Calculated properties

Crystal; Symmetry; Case; Functional; Remark; Magnetization M [μB per atom]; expt.
CuFeOSe; P3m1; -; revPBE; not the ground state; 1.08; -
delafossite silver chromium dioxide; -; -; DFT (PBEsol); -; 0.57; -
TiSi2C2Sn; P3m1; at 4 GPa; vdW-DF; -; 0.03; -
V4SeTe7; P3m1; on the lattice of Mo4SeTe7; DFT (LDA); -; 0.16; -
Ni2Cu3; R-3m; +3% uniaxial strain along [0001], other dimensions held; DFT (PBEsol); doubtful; 0.05; -
ScFeGe; No. 189; -; PW91; -; 0.49; -
FePd; R-3m; -2% biaxial strain in the (10-10) plane; DFT (PBE); -; 1.63; unstrained FePd (disordered fcc, Fm-3m): saturation moment per atom 1.5 μB (298 K, atomically disordered)
Sr2VTaO6; No. 123; -; LAK; -; 0.20; -
WVS2Se2; No. 187; -; DFT (LDA); -; 0.00; -
Pb2TiFeO6; No. 123; -; WC; -; 0.34; -
VNbO4; Pmmm; +1.5% biaxial strain in the (001) plane; DFT (PBE); -; 0.29; -
Fe2CoNiB2; No. 28; ε_biax = +1% in the (001) plane; DFT (PBEsol); -; 0.75; -
ZrVN2; No. 123; -; DFT (PBE); doubtful; 0.31; -
hexagonal perovskite rubidium nickel trichloride; -; -; DFT (r2SCAN); -; 0.40; -
NiFe; R-3m; -; LAK; -; 1.76; Fe0.5Ni0.5 (alloy, Fm-3m): saturation moment per atom 1.65 μB (magnetisation)
FeCoB2; No. 119; [100] axis strained uniaxially by +2%; DFT (LDA); -; 0.37; -
TaMnFe4; No. 187; -; DFT (r2SCAN); -; 1.88; -
EuSnN2; No. 156; -; hybrid DFT (HSE06); -; 1.65; -
CoNi3; R-3m; -0.5% uniaxial strain along [0001]; WC; -; 0.86; unstrained Co0.25Ni0.75 (alloy, Fm-3m): saturation moment per atom 0.89 μB
MoCrSi2S2; No. 10; -; DFT (PBEsol); not the ground state; 0.16; -
VFe6Co5; No. 65; -; optB88-vdW; doubtful; 1.86; -
Mg4VN4; P-43m; -; DFT (LDA); -; 0.11; -
manganese monotelluride (MnTe); No. 194; 6 GPa; DFT (r2SCAN); -; 0.00; -
LuVB2O6; R-3; -; DFT (r2SCAN); -; 0.20; -
Ti3VO8; No. 8; +2% biaxial strain parallel to (001), zero out-of-plane strain; DFT (PBEsol); -; 0.08; -
MnFeO3; R3c; at 6 GPa; DFT (r2SCAN); -; 1.20; -
CaMnSi; No. 129; +1.5% uniaxial deformation along [001], cell otherwise fixed; revPBE; -; 0.72; -
FeScO3; No. 155; 4 GPa; DFT (PBEsol); -; 0.00; -
CdI2-type manganous iodide; -; 2 GPa; DFT (LDA); not the ground state; 1.67; -
Mn2FeCo; No. 99; -; DFT (PBE); -; 1.70; -
CoAg2Cu5; No. 156; [1-100] axis strained uniaxially by -1.5%; WC; -; 0.20; -
MoCrSb4; P2/m; -1.5% biaxial strain in the (001) plane; DFT (r2SCAN); -; 0.00; -